Computed values

With GGA-PBEsol, we obtain for Li₄CuNCl₂(100) surface (Immm) (3.6 Å slab) an E_vac − E_VBM of 4.5 eV.
Calculations on KAg₃Te₂(110) surface (C2/m) (8.6 Å slab) with TM yield an E_vac − E_VBM of 4.1 eV.
With LDA+SOC, we obtain for a 2D sheet of Hf₃S₃Se₂Te (R3) (2L) an E_vac − E_VBM of 5.4 eV.
Calculations on a 2D sheet of In₂Sb₄Se₄Te₅ with WC (remark: doubtful) yield an E_vac − E_VBM of 5.1 eV.
With SCAN+rVV10, we obtain for the (11-20) surface of SrRhO6At (P312) (5.4 Å film) an E_vac − E_VBM of 5.6 eV.
With GGA-PBEsol, we obtain for the (001) surface of LuTaO4 (C2/m) (13.4 Å film) an E_vac − E_VBM of 7.4 eV.
With HSE12s, we obtain for Rb₂KOCl(110) surface (Cmcm) (3.9 Å slab) an E_vac − E_VBM of 2.7 eV.
Calculations on a neutral missing Cu atom (v_Cu) in a sheet of CuGeO₃ (30-atom supercell) with GGA-PBEsol (remark: not the ground state; doubtful) yield an E_vac − E_VBM of 6.8 eV.
With HISS, we obtain for the (11-20) surface of CsSrBiBr6 (P312) (7.6 Å film) an E_vac − E_VBM of 7.2 eV.
With HSE, we obtain for a (11-20) thin film of Ca₂AgAuAs₂ (t ≈ 9 Å, outermost Ag atoms replaced with Li) an E_vac − E_VBM of 4.0 eV.
Calculations on TiWO₅(010) surface (Cm) (3.8 Å slab) with r²SCAN yield an E_vac − E_VBM of 7.1 eV.
Calculations on the (10-10) surface of Pb2SnS2Te (P-3m1) (14.8 Å film) with GGA-PBEsol yield an E_vac − E_VBM of 4.8 eV.
Calculations on Cu₂ZnGeS₂Se₂(110) surface (Pmn2₁) (10.0 Å slab) with HSE12s yield an E_vac − E_VBM of 5.8 eV.
With HSE, we obtain for the (110) surface of B2PAs (I-42d) (9.8 Å film) an E_vac − E_VBM of 5.9 eV.
With GGA-PBEsol, we obtain for a (001) thin film of KHgSe (≈7-Å-thick layer, indices in the ordered crystal's lattice basis) an E_vac − E_VBM of 3.3 eV.
Calculations on CuZnGaSe₃(010) surface (Cm) (5.9 Å slab) with r²SCAN yield an E_vac − E_VBM of 5.3 eV.
With r²SCAN, we obtain for MgZn₂Te₃(010) surface (Cc) (6.6 Å slab) an E_vac − E_VBM of 5.5 eV.
Calculations on neutral Ga on the Te site (Ga_Te) in a sheet of Ga₂TeSe (32-atom supercell) with HSE (remark: doubtful) yield an E_vac − E_VBM of 5.2 eV.
With optB86b-vdW, we obtain for Mg₂SeTe(110) surface (I-42d) (17.5 Å slab) an E_vac − E_VBM of 6.0 eV.
With LDA, we obtain for CoPS(010) surface (P2₁/c) (10.7 Å slab) an E_vac − E_VBM of 5.0 eV.
Calculations on KNaTeBr₆(11-20) surface (P312) (14.7 Å slab) with r2SCAN+rVV10 yield an E_vac − E_VBM of 6.3 eV.
With HISS+SOC, we obtain for Al₅P₂As₃(100) surface (C2) (8.8 Å slab) an E_vac − E_VBM of 5.5 eV.
Calculations on Cs₂S(110) surface (Pnma) (13.5 Å slab) with rev-vdW-DF2 yield an E_vac − E_VBM of 2.8 eV.
With r2SCAN+rVV10, we obtain for the (11-20) surface of La2CoAlO6 (R-3) (8.0 Å film) an E_vac − E_VBM of 5.6 eV.
Calculations on TiSnS₄(001) surface (P2₁/c) (6.1 Å slab) with r2SCAN+SOC (remark: doubtful: the cells may differ in a second way, such as a distortion that only some of them made, so their differences needn't come from the stated change) yield an E_vac − E_VBM of 5.7 eV.
With r²SCAN, we obtain for LiNd₂O₃H(010) surface (Immm) (5.5 Å slab) an E_vac − E_VBM of 3.4 eV.
Calculations on KScSe₂(11-20) surface (P-3m1) (13.7 Å slab) with N12-SX yield an E_vac − E_VBM of 4.8 eV.
With r²SCAN, we obtain for Ti₂FeCoSb₂(11-20) surface (R3m) (4.1 Å slab) (remark: doubtful) an E_vac − E_VBM of 4.1 eV.
With SOGGA, we obtain for PbMn₂Cl₆(11-20) surface (P-31m) (9.7 Å slab) an E_vac − E_VBM of 5.9 eV.
With mBEEF, we obtain for Cu₂SnS₃(010) surface (Fdd2) (17.1 Å slab) an E_vac − E_VBM of 5.2 eV. Measurements on Cu2SnS3 (Cc) find an ionisation energy of 5.18 eV (powder, photoemission yield spectroscopy).
Calculations on SrLaAgSTe₂(010) surface (Cmcm) (7.2 Å slab) with BEEF-vdW yield an E_vac − E_VBM of 4.4 eV.
Calculations on the (001) surface of MgZnS2 (Pnma) (20.6 Å film) with r²SCAN yield an E_vac − E_VBM of 5.9 eV.